DFT results

Within r2SCAN+rVV10, orthorhombic GaAlAs2 (Pna21) is found to have a cell volume per atom of 22.6 Å3/atom.

Within r2SCAN meta-GGA, tetragonal TiSi (I41/amd) is found to have a cell volume per atom of 14.8 Å3/atom.

orthorhombic LaTmP2S2 (Pnma) was studied in r2SCAN+rVV10, where its cell volume per atom equals 21.0 Å3/atom.

Within r2SCAN meta-GGA, tetragonal MnFeAl4 (P4/mmm) is found to have a cell volume per atom of 13.3 Å3/atom.

cubic Li3AlN2 (Ia-3) was studied in r2SCAN+rVV10, where its cell volume per atom equals 8.7 Å3/atom. Measurements on Li3AlN2 (Ia-3) find a volume of 8.87 Å³/atom (diffraction).

Within r2SCAN+rVV10, monoclinic Tl15Sr16AuBr32Cl16 (P2) is found to have a cell volume per atom of 33.0 Å3/atom.

Within r2SCAN meta-GGA, tetragonal ThNi2Ge2 (I4/mmm) is found to have a cell volume per atom of 16.8 Å3/atom.

orthorhombic CsLa2Ir2Si7 (Cmcm) was studied in DFT (PBEsol), where its cell volume per atom equals 20.4 Å3/atom.

NiTi7V7O24(PO4) (P1) was studied in HSE06 hybrid DFT, where its cell volume per atom equals 12.0 Å3/atom.

Within HSE06 hybrid DFT, triclinic Ca6Ge8SbO24 (P1) is found to have a cell volume per atom of 12.0 Å3/atom.

trigonal CsB4O6 (P-3) was studied in r2SCAN meta-GGA, where its cell volume per atom equals 13.7 Å3/atom.

Within r2SCAN meta-GGA, Sr3Pd2O5 (Immm) is found to have a cell volume per atom of 14.7 Å3/atom.

Al3AsS3 (Pmn21) was studied in r2SCAN+rVV10, where its cell volume per atom equals 22.2 Å3/atom.

cubic BeRh2S4 (Fd-3m) was studied in r2SCAN meta-GGA, where its cell volume per atom equals 16.2 Å3/atom.

trigonal Ti4Cu15O (P-3) (spin-restricted) was studied in r2SCAN meta-GGA, where its cell volume per atom equals 12.2 Å3/atom.

Within r2SCANh, rhombohedral AuAl31As31I (R3m) is found to have a cell volume per atom of 23.1 Å3/atom.

Within r2SCAN meta-GGA, monoclinic Li2GdSiO3N (Cm) is found to have a cell volume per atom of 10.3 Å3/atom.

Within r2SCAN meta-GGA, LiB4 (P2/m) is found to have a cell volume per atom of 9.1 Å3/atom.

Within r2SCAN meta-GGA, triclinic Ag3V(SO4)3 (P-1) is found to have a cell volume per atom of 12.8 Å3/atom.

trigonal CsLi17Nb18O36 (P-3) was studied in DFT (PBEsol), where its cell volume per atom equals 10.1 Å3/atom.

Within r2SCAN meta-GGA, monoclinic IrPd21Ge8Te6 (Cm) is found to have a cell volume per atom of 17.6 Å3/atom.

Within r2SCAN meta-GGA, Ta2W2C3N (Cmm2) is found to have a cell volume per atom of 10.8 Å3/atom.

tetragonal Hf14Ru20Ga11 (I4/m) was studied in r2SCAN meta-GGA, where its cell volume per atom equals 15.7 Å3/atom.

Within r2SCAN+rVV10, rhombohedral KSr7Bi3Te3 (R3) is found to have a cell volume per atom of 36.3 Å3/atom.

monoclinic KGaTe2 (C2/c) was studied in r2SCAN+rVV10, where its cell volume per atom equals 35.0 Å3/atom.

tetragonal Zn4N2ClF (I-42m) was studied in r2SCAN+rVV10, where its cell volume per atom equals 14.3 Å3/atom.

monoclinic RuSbS (P21/c) was studied in r2SCAN+rVV10, where its cell volume per atom equals 18.3 Å3/atom.

orthorhombic Mg2SiO4 (Pmma) was studied in r2SCAN meta-GGA, where its cell volume per atom equals 9.8 Å3/atom. In the lab, Mg2SiO4 (Pnma) shows a volume of 10.37 Å³/atom (diffraction).

Within HSE06 hybrid DFT, monoclinic Cd5(BO3)2F4 (P21/c) is found to have a cell volume per atom of 12.9 Å3/atom.

Within r2SCAN+U+rVV10, triclinic Cu16Al16Si4O41 (P1) is found to have a cell volume per atom of 10.4 Å3/atom.

orthorhombic Mg2Zn16P6Se9 (F222) was studied in r2SCAN+rVV10, where its cell volume per atom equals 20.7 Å3/atom.

Within r2SCAN meta-GGA, monoclinic YbSiO3 (C2/c) is found to have a cell volume per atom of 13.4 Å3/atom.